Ti3Pt3Ge2Si [Imm2] (+0.8% biaxial strain in the (001) plane) was studied in DFT-HSE06, where its calculated VBM–CBM gap equals 1.6 eV.

YAgSe2 [C2/m] (+3% biaxial strain in the (100) plane) was studied in SCAN+rVV10, where its calculated VBM–CBM gap equals 2.1 eV.

tetragonal SbOBr [No. 129] (biaxially strained by +4.5% in the (001) plane, cell otherwise fixed) was studied in HSE06+D3, where its calculated VBM–CBM gap equals 2.1 eV.

fcc Ga was studied in DFT (LDA), where its calculated VBM–CBM gap equals 0.0 eV. As measured, Ga (Cmce) has a band gap of 0 eV (a metal, no gap).

trigonal Al₃B₃Sb₄As₂ [No. 156] (biaxially strained by -2.4% in the (0001) plane) was studied in DFT-r2SCAN, where its calculated VBM–CBM gap equals 0.0 eV.

orthorhombic tin telluride SnTe [No. 62] was studied in MS2, where its calculated VBM–CBM gap equals 0.3 eV. Experiment gives SnTe (rock salt) a band gap of 0.18 eV (300 K, direct).

trigonal lithium magnesium cadmium oxide Li₉Mg₂CdO₃ [No. 164] (with the lattice vectors of Li₉Mg₂CoO₃) was studied in DFT-PBEsol, where its calculated VBM–CBM gap equals 0.0 eV.

tetragonal V-Pt compound V₃Pt₄ [No. 139] was studied in DFT-r2SCAN, where its calculated VBM–CBM gap equals 0.0 eV.

orthorhombic iron cobalt germanide FeCo₃Ge [No. 63] (at p = 2 GPa) was studied in DFT-HSE06, where its calculated VBM–CBM gap equals 0.0 eV.

Within DFT-r2SCAN, tetragonal aluminum telluride Al₂Te₃ [No. 109] is found to have a calculated VBM–CBM gap of 2.1 eV. When Al2Te3 (phase not stated) is measured, the band gap is 2.4 eV.

Within DFT-PBEsol, rhombohedral ordered CdSe₀.₆Te₀.₄ [No. 166] is found to have a calculated VBM–CBM gap of 0.0 eV. Measurements on CdSe0.6Te0.4 (hexagonal, P63mc) find a band gap of 1.55 eV (film, optical absorption).

monoclinic ordered GaP₀.₅As₀.₅ [No. 8] (biaxially strained by +3% in the (010) plane) was studied in GW (G0W0@r²SCAN), where its calculated VBM–CBM gap equals 1.5 eV. Experimentally, unstrained GaP0.5As0.5 (alloy, F-43m) has a band gap of 2.0 eV (300 K).

Within r²SCAN+D3(BJ), triclinic C₈H₂₆In₂N₄ [No. 2] is found to have a calculated VBM–CBM gap of 3.0 eV.

Within DFT-HSE06, orthorhombic scandium hafnium gold silicide ScHfAu₄Si₂ [No. 38] (biaxially strained by -2.4% in the (001) plane) is found to have a calculated VBM–CBM gap of 0.0 eV.

Hf2SnSSe5 [P3m1] (+2% biaxial strain in the (0001) plane) was studied in DFT (LDA), where its calculated VBM–CBM gap equals 0.4 eV.

C8H6S2 [P21/c] was studied in HSE06+D3(BJ), where its calculated VBM–CBM gap equals 3.4 eV.

Within DFT-HSE06, Ag2CdSiS4 [I-42m] is found to have a calculated VBM–CBM gap of 2.1 eV. When Ag2CdSiS4 (Pmn21) is measured, the band gap is 2.56 eV (powder, diffuse reflectance).

Within DD-RSH-CAM, semseyite (Pb₉Sb₈S₂₁) (sheared by +3.38% between the [100] and [010] axes) is found to have a calculated VBM–CBM gap of 2.1 eV. When unstrained Pb9Sb8S21 (semseyite, C2/c) is measured, the band gap is 1.5 eV.

HgCd5S4Te2 [P3m1] was studied in DFT-r2SCAN (remark: doubtful: the gap is so narrow that the bands may be crossed or inverted), where its calculated VBM–CBM gap equals 0.1 eV.

Within DD-r²SCANH, tetragonal Al₅As₄Bi [No. 82] is found to have a calculated VBM–CBM gap of 2.0 eV.

Within DFT (LDA), triclinic C₇H₈P₂O₂ [No. 2] is found to have a calculated VBM–CBM gap of 1.1 eV.

Within evGW@r²SCAN, triclinic C₁₂H₁₄Cl₂N₂O₈ [No. 2] is found to have a calculated VBM–CBM gap of 7.2 eV.

monoclinic CrSeBr [No. 12] (spin-parallel state) was studied in HSE12, where its calculated VBM–CBM gap equals 2.0 eV.

NaAg3HfTe4 [P-43m] (+1.6% uniaxial strain along [001]) was studied in DFT-r2SCAN, where its calculated VBM–CBM gap equals 2.0 eV.